Simulation summary

Calculations on zinc-blende CdTe (space group F-43m) (+2.25% shear strain between [001] and [110]) with DFT-r2SCAN (remark: without LO-TO splitting) yield an ω_max(Γ) of 137 1/cm. Measurements on unstrained CdTe (F-43m) find a highest zone-centre phonon of 141 cm⁻¹ (Raman scattering).
Calculations on Y2FeZnC (space group P4/mmm) ([110] axis strained uniaxially by +2.4%) with DFT-HSE06 (remark: without LO-TO splitting) yield an ω_max(Γ) of 688 1/cm.
With DFT-HSE06, we obtain for Heusler alloy TiRu2Ge (shear strain of +3.6% between the [110] and [001] directions) (remark: without LO-TO splitting) an ω_max(Γ) of 276 1/cm.
With DFT-r2SCAN, we obtain for strontium dioxide (space group Cmcm) (-3% strain along the [100] axis, no transverse cell relaxation) (remark: without LO-TO splitting) an ω_max(Γ) of 898 1/cm. When unstrained SrO2 (I4/mmm) is measured, the highest zone-centre phonon is 865 cm⁻¹ (powder, Raman).
With MACE-MPA-0 (machine-learned potential), we obtain for W2Al (space group I4/mmm) (with the lattice vectors of V2Al) (remark: without LO-TO splitting) an ω_max(Γ) of 381 1/cm.
With DFT-r2SCAN, we obtain for BaSn2F6 (space group Immm) (remark: without LO-TO splitting) an ω_max(Γ) of 320 1/cm.
With rVV10, we obtain for HfSnPtSe6 (space group R3) (-2.4% biaxial strain in the (0001) plane) (remark: without LO-TO splitting) an ω_max(Γ) of 218 1/cm.
With DFT-r2SCAN, we obtain for TaNbCo3Cu (space group R3m) (-1.5% biaxial strain in the (0001) plane) (remark: without LO-TO splitting) an ω_max(Γ) of 393 1/cm.
With PET-OMat-S (machine-learned potential), we obtain for BaMnGe (space group P4/nmm) (remark: without LO-TO splitting) an ω_max(Γ) of 241 1/cm.
With MACE-MPA-0 (machine-learned potential), we obtain for B2 CoFe (biaxially strained by +1.2% in the (110) plane) (remark: without LO-TO splitting) an ω_max(Γ) of 226 1/cm.
With DFT-r2SCAN, we obtain for Pb3Si4Ge7 (space group R3m) (remark: without LO-TO splitting) an ω_max(Γ) of 385 1/cm.
Calculations on ScSeF (space group C2/m) (biaxially strained by +0.75% in the (001) plane) with MACE-MPA-0+D3(BJ) (machine-learned potential) (remark: without LO-TO splitting) yield an ω_max(Γ) of 351 1/cm.
With PET-OMat-S (machine-learned potential), we obtain for La6AsP3Se2 (space group C2) (biaxially strained by +0.8% in the (100) plane) (remark: without LO-TO splitting) an ω_max(Γ) of 245 1/cm.
Calculations on CdAt2 (space group R-3m) with PET-MAD-S 1.6+D3(BJ) (machine-learned potential) (remark: without LO-TO splitting) yield an ω_max(Γ) of 114 1/cm.
Calculations on Li3Tl2Br5 (space group C2/m) (biaxially strained by +0.5% in the (001) plane) with DFT-PBEsol (remark: without LO-TO splitting) yield an ω_max(Γ) of 341 1/cm.
With DFT-r2SCAN, we obtain for V4Cr (space group I4/m) (remark: without LO-TO splitting) an ω_max(Γ) of 282 1/cm.